Simulation summary

According to rev-vdW-DF2, HfGeTe4 [Pm] has an average volume per atom of 31.4 Å³ per atom. In experiments on HfGeTe4 (Cmc21), the volume is 29.03 Å³/atom (290 K, diffraction).

According to HSE06, AcAsOZn [Cmcm, No. 63] has an average volume per atom of 19.4 Å³ per atom.

At the r²SCAN level, CdSb3Zn2 [P21/c, No. 14] shows an average volume per atom of 27.3 Å³ per atom.

According to vdW-DF3-opt2, O8PdRe2 [C2221, No. 20] has an average volume per atom of 15.3 Å³ per atom.

According to r²SCAN, Hf5Nb2N7 [P-1] has an average volume per atom of 11.4 Å³ per atom.

At the r²SCAN+rVV10 level, AsInSn3 [P-42m, No. 111] shows an average volume per atom of 32.2 Å³ per atom.

According to r²SCAN+rVV10, rhombohedral FOY has an average volume per atom of 13.0 Å³ per atom. Measurements on it find a volume of 13.10 Å³/atom (diffraction).

According to r²SCAN, Bi2La2O7Sc2Sr3 [I4/mmm, No. 139] has an average volume per atom of 19.7 Å³ per atom.

According to r²SCAN, Ti2InN [P4/nmm] has an average volume per atom of 14.8 Å³ per atom.

At the HSE06+D3 level, (SF3)(BF4) [P213] shows an average volume per atom of 15.1 Å³ per atom. Experiment gives (SF3)(BF4) (Pnma) a volume of 13.77 Å³/atom (diffraction).

At the r²SCAN level, Cd3Na2O10Si3 [C2/c, No. 15] shows an average volume per atom of 12.8 Å³ per atom. As measured, Cd3Na2O10Si3 (C2/c) has a volume of 12.45 Å³/atom (diffraction).

According to r²SCAN+D4, C12H11BNF3 [P1] has an average volume per atom of 10.1 Å³ per atom.

At the r²SCAN+rVV10 level, Ir2S3Si3 [R-3, No. 148] shows an average volume per atom of 16.9 Å³ per atom.

According to optB86b-vdW, AlCl3O9S3 [P-3, No. 147] has an average volume per atom of 18.1 Å³ per atom.

According to r²SCAN, CoGa8Ni [P4/mmm, No. 123] has an average volume per atom of 16.8 Å³ per atom.

At the PBEsol level, Sc3Ir4Al [P4/mmm] shows an average volume per atom of 15.5 Å³ per atom.

According to r²SCAN, Be5Al3B4 [P-43m] has an average volume per atom of 9.6 Å³ per atom.

At the r²SCAN level, PtSi2 [Fm-3m, No. 225] shows an average volume per atom of 16.0 Å³ per atom.

According to r²SCAN, Ge2Pt3Sb [P21, No. 4] has an average volume per atom of 18.4 Å³ per atom.

According to r²SCAN, SbSeSn2 [P4/mmm, No. 123] has an average volume per atom of 28.0 Å³ per atom.

According to rev-vdW-DF2, Hf2MgN2S2 [R-3m, No. 166] has an average volume per atom of 15.1 Å³ per atom.

At the r²SCAN level, Ag2CaSe4Si [I222, No. 23] shows an average volume per atom of 24.5 Å³ per atom.

At the r²SCAN level, GaMnSi [I4/mmm, No. 139] shows an average volume per atom of 13.2 Å³ per atom.

At the r²SCAN+rVV10 level, O34RhTa13 [P-1, No. 2] shows an average volume per atom of 11.7 Å³ per atom.